InCdBiBr6 (space group P312, trigonal)
functional: PET-OMAD-S (machine-learned potential)
C44: 6.66 GPa
maximum phonon frequency at Γ (simulation cell): 148.0 cm^-1
Poisson's ratio (Voigt–Reuss–Hill average): 0.367
longitudinal acoustic velocity (polycrystalline average): 2.244 km s⁻¹
aggregate shear-wave velocity V_S: 1.029 km s⁻¹
Debye temperature from elastic constants: 105.6 K

InGa2SbAs2 (space group Imm2)
functional: PET-OMAD-S (machine-learned potential)
remark: without LO-TO splitting
maximum zone-center phonon frequency (no LO-TO splitting): 237 cm^-1

In3AlAsSb3 (space group Pm, monoclinic)
functional: HSE06
computed minimum vertical band gap: 0.254 eV

Ca3Zn3S4Te2 (space group P3m1, trigonal)
functional: HSE06
computed minimum vertical band gap: 0.946 eV
hole effective mass (harmonic mean over directions): 0.709 m0

alpha-TiPt, (001) biaxial strain, ε = -2%
functional: MACE-MPA-0 (machine-learned potential)
E_strained − E_unstrained: 12.81 meV/atom
average of the two in-plane principal stresses (tension taken as positive): -6.790 GPa

La2Y2Pt2O (space group I4/mmm, tetragonal)
functional: r²SCAN-L
remark: doubtful: the average over energy may be far from the value at the Fermi level itself, and can even change the other way
D(E) averaged from about 0.2 eV below to about 0.2 eV above E_F: 0.753 states/eV per atom

TiRhAu (space group C2/c, monoclinic)
functional: PBEsol
lowest optical phonon frequency at Γ (imaginary shown as negative): 73.04 cm^-1

LiAgTe (space group P-6m2, hexagonal)
functional: vdW-DF3-opt2
D(E) averaged from about 0.2 eV below to about 0.2 eV above E_F: 0.075 states/eV per atom

CdIn2SiO6 (space group R3)
functional: EV93
one-third of the trace of the high-frequency dielectric tensor: 4.277
directionally averaged long-wavelength refractive index: 2.068
birefringence (n_e − n_o): -0.054

TiAuGa2 (space group P4/mmm, tetragonal)
functional: r²SCAN+SOC
atomic volume: 15.8 Å3/atom

BiNbO4 (space group C2, monoclinic), keeping the BiVO4 lattice
functional: DD-r²SCANH
computed energy gap: 5.77 eV
measured: unstrained BiNbO4 (Pnna): band gap = 3.08 eV (powder, diffuse reflectance)

SrYAgSeTe2 (space group Cmcm)
functional: r²SCAN+D3(BJ)-ATM
m_e*: 0.55 m0

MnHfBr6 (space group R-3)
functional: PBEsol
lowest optical phonon frequency at Γ (imaginary shown as negative): 56.16 cm^-1

BaSb2Al2O7 (space group R32, rhombohedral), -2.4% strain applied along the [11-20] axis
functional: r2SCAN
lowest optical phonon frequency at Γ (imaginary shown as negative): 50.89 cm^-1
one-third of the trace of the high-frequency dielectric tensor: 3.274
directionally averaged long-wavelength refractive index: 1.809

Cd2Mg2S3Te (space group R3m, rhombohedral)
functional: PET-OMAD-S+D3(BJ) (machine-learned potential)
bulk modulus B_0: 54 GPa

Y4PSbBi2 (space group P2/m)
functional: MN15-L
D(E) averaged from about 0.4 eV below to about 0.4 eV above E_F: 0.188 states/eV per atom